Calculated properties

DFT-PBEsol run on HfSiC2 in P63mc finished: calculated band gap = 1.0 eV
DFT-PBE run on ordered Si0.375Ge0.625 in P-43m, -0.5% biaxial strain parallel to (001) finished: calculated band gap = 0.3 eV
DFT-HSE06 run on GaAl4Sb5 in R3m finished: calculated band gap = 1.4 eV; vs lab value: Al0.8Ga0.2Sb (alloy, F-43m): band gap = 1.49 eV (300 K, cast ingot, p-type 8.6e17 to 2.8e18 cm-3, optical)
HSE06@PBE run on W2SSe3 in P-3m1 finished: calculated band gap = 1.0 eV
DFT (LDA) run on MnP-type nickel monosilicide, +0.8% biaxial strain parallel to (001) finished: calculated band gap = 0.0 eV; vs lab value: unstrained NiSi (Pnma): band gap = 0 eV (a metal, no gap)
DFT-PBEsol run on CoGa in R-3m finished: calculated band gap = 0.0 eV
RPBE run on ordered Hf0.5Ti0.5O2 in Pnc2, -2.4% biaxial strain parallel to (001) finished: calculated band gap = 3.2 eV; vs lab value: Hf0.5Ti0.5O2 (orthorhombic, Pbcn): optical gap = 3.42 eV (film, as deposited, indirect allowed transition, XPS Hf:Ti 0.48:0.52, optical absorption)
PBE0 run on wurtzite GaN in P63mc finished: calculated band gap = 3.5 eV; vs lab value: band gap = 3.39 eV (2H, 300 K)
HSE06@PBE run on AlB3N4 in Pmm2, at 1.5 GPa finished: calculated band gap = 4.2 eV
GW (G0W0 from PBEsol) run on AuHO in Aem2, -2.4% biaxial strain parallel to (100) (remark: doubtful: the step to a band edge, which was taken from another method's bands, may not hold here) finished: calculated band gap = 0.8 eV
DFT-HSE06 run on ordered Sc0.5Al0.5N in Pna21, -2.25% biaxial strain in (100), no Poisson relaxation finished: calculated band gap = 3.6 eV
DFT-PBE run on bismuth trisulfide (Bi2S3), 2D slab finished: calculated band gap = 1.1 eV
DFT-HSE06 run on ordered Sc0.75Al0.25N in C2/m, -0.8% biaxial strain parallel to (001) finished: calculated band gap = 1.3 eV
HSE03 run on B4N3P in Pmm2 finished: calculated band gap = 1.2 eV
optB88-vdW run on Zr2SrBaO6 in P4/mmm finished: calculated band gap = 3.3 eV
LDA (VWN) run on NiGeAs in F-43m finished: calculated band gap = 0.0 eV
DFT-r2SCAN run on GaAlN2 in Cm finished: calculated band gap = 3.6 eV
DFT-PBE run on VTaSi2 in Immm finished: calculated band gap = 0.0 eV
HSE03 run on HfSeTe, 2D slab, at the lattice parameters of MoSeTe finished: calculated band gap = 0.0 eV
DFT-r2SCAN run on 3C-silicon carbide, -1% biaxial strain parallel to (111) finished: calculated band gap = 1.7 eV; vs lab value: unstrained SiC (3C, F-43m): band gap = 2.2 eV (bulk)
GW (G0W0 from PBEsol) run on CdSiO3 in R-3c finished: calculated band gap = 4.0 eV; vs lab value: CdSiO3 (P21/c): band gap = 5.1 eV (powder, 10 K, synchrotron UV-VUV luminescence excitation edge)
LAK run on TiNbO4 in P4/mmm, uniaxially strained by +1.6% along [001] finished: calculated band gap = 0.0 eV
PBE0 run on ZnBa3P2O in P4/mmm finished: calculated band gap = 2.0 eV
DFT (LDA) run on zinc silicon nitride (ZnSiN2) in R3m, under an applied pressure of 5 GPa finished: calculated band gap = 0.9 eV